DFT results

HSE06 predicts that Pb5SnSe6 (space group P-3m1) (+2% uniaxial strain along [0001]) has a computed minimum direct band gap of 0.601 eV, a strain energy of 1.314 meV atom⁻¹ and an axial stress under uniaxial loading (tensile positive) of 1.071 GPa.
SOGGA11 predicts that Pb3O4 (space group Pbam, orthorhombic) has a computed minimum direct band gap of 2.042 eV.
r2SCAN0 predicts that Cd2HgZn2Te5 (space group I-4m2, tetragonal) (on the lattice of Mg2HgZn2Te5) has a computed minimum direct band gap of 2.366 eV.
r2SCAN gives K2Hf2O5 (space group C2/m) a computed minimum direct band gap of 4.216 eV.
r2SCANh gives Tl2Rb2TeSe (space group C2/c, monoclinic) (on the lattice of Cs2Rb2TeSe) a computed minimum direct band gap of 1.760 eV.
GW (G0W0@PBE) gives YVNi2Sn2 (space group R3m, rhombohedral) a computed minimum direct band gap of 1.026 eV.
GW (G0W0@PBE) predicts that CsSrH3 (space group Pm-3m, cubic) (+1% uniaxial strain along [001]) has a computed minimum direct band gap of 4.882 eV.
PBE0 gives Y4C3 (space group I-43d, cubic) a computed minimum direct band gap of 1.754 eV.
HSE06 predicts that Bi2TeO6 (space group Cmce, orthorhombic) (+2% uniaxial strain along [010], other dimensions held) has a computed minimum direct band gap of 2.793 eV.
HSE06 gives Zn7S3Se4 (space group Imm2, orthorhombic) (-1% biaxial strain in the (001) plane) a computed minimum direct band gap of 2.576 eV.
SOGGA11-X gives Al4SnSiTe2 (space group I-4, tetragonal) (+1% biaxial strain in the (001) plane) a computed minimum direct band gap of 3.131 eV.
r2SCAN+rVV10 predicts that Cd4S3Se (space group Pmm2) has a computed minimum direct band gap of 1.308 eV.
PBE0 gives TiMnO3 (space group R3c) (-2.4% biaxial strain in the (0001) plane) a computed minimum direct band gap of 3.702 eV and a highest spin magnetic moment among all atomic sites of 4.077 Bohr magnetons. Experiment gives unstrained TiMnO3 (R3c) an ordered moment of 3.9 μB (for Mn, at 2 K, by neutron diffraction).
vdW-DF-C09 gives PbBi2S4 (space group R-3m, rhombohedral) (-3% biaxial strain in the (0001) plane, other dimensions held) a computed minimum direct band gap of 0.439 eV.
RS-DDH predicts that PbB2Se4 (space group I422, tetragonal) has a computed minimum direct band gap of 2.587 eV.
LDA gives FeN3O3Br (space group P6_3mc, hexagonal) (at 3 GPa) a computed minimum direct band gap of 1.070 eV.
r2SCAN predicts that SrHOBr (space group P6_3mc, hexagonal) has a computed minimum direct band gap of 5.114 eV.
GW (G0W0@r2SCAN) gives Sr3Ga3Si2SbO14 (space group P321) (on the lattice of Ba3Ga3Si2SbO14) a computed minimum direct band gap of 5.796 eV and a median optical transition energy of 12.87 eV.
PBEsol predicts that Zn8S5Se2Te (space group P3m1) (-0.75% biaxial strain in the (0001) plane) (remark: doubtful: the gap is so narrow that the bands may be crossed or inverted) has a computed minimum direct band gap of 0.102 eV.
HISS gives C26H26Br2N2S3 (space group P-1, triclinic) a computed minimum direct band gap of 1.701 eV.
rVV10 predicts that C5H6IN3O2 (space group P2_12_12_1, orthorhombic) (at 2 GPa) has a computed minimum direct band gap of 1.270 eV. Measurements on C5H6IN3O2 (P212121) at ambient pressure find an optical gap of 2.53 eV (UV-Vis transmission cutoff).
HSE06 gives LiCuZnHfS4 (space group P222) (-1% uniaxial strain along [010]) a computed minimum direct band gap of 2.672 eV, a m_h* (harmonic average over directions) of 1.369 m0, a strain energy of 0.268 meV atom⁻¹ and an axial stress under uniaxial loading (tensile positive) of -0.362 GPa.
r2SCAN+D3(BJ) gives CO2 (space group P4_2/mnm, tetragonal) (at 6 GPa) (remark: doubtful: two programs disagree under rVV10) a computed minimum direct band gap of 7.894 eV.
DSH gives Rb3CsAg2Bi2 (space group Pm, monoclinic) a computed minimum direct band gap of 1.596 eV.